Computed values

B2 ZrRu (Pm-3m, No. 221) by DFT (PBEsol) → volume 17 Å³ per atom [measured: volume = 17.16 Å³/atom (diffraction)]
ZrTiSe4 (P2/m) by PBE+D3(BJ) → volume 22 Å³ per atom [measured: volume = 23.13 Å³/atom (diffraction)]
AlGaAsSb (Pm, No. 6) by DFT (PBEsol) → volume 26 Å³ per atom
HfZrGeTiO8 (I-4, No. 82) by DFT (PBEsol) → volume 10 Å³ per atom
Ga4P3As (Amm2, No. 38) by GFN1-xTB (tight binding) → volume 23 Å³ per atom
CoNiSi4 (R-3m, No. 166) by SevenNet-0 (machine-learned potential) → volume 13 Å³ per atom
HfSSe (Cm, No. 8) by PBE+D3(BJ) → volume 23 Å³ per atom
InAl2SbAs2 (Imm2, No. 44) by DFT-LDA → volume 26 Å³ per atom
Ti2HfVGe4Si4 (C222, No. 21) by PET-MAD-S 1.6 (machine-learned potential) → volume 15 Å³ per atom
Mn3Co (Pm-3m, No. 221) by DFT (PBE) (remark: doubtful) → volume 11 Å³ per atom
MnFe2Co (P4mm, No. 99) by MEAM (force field) → volume 12 Å³ per atom
TiSnO4 (Cmmm, No. 65) by MACE-MPA-0 (machine-learned potential) → volume 12 Å³ per atom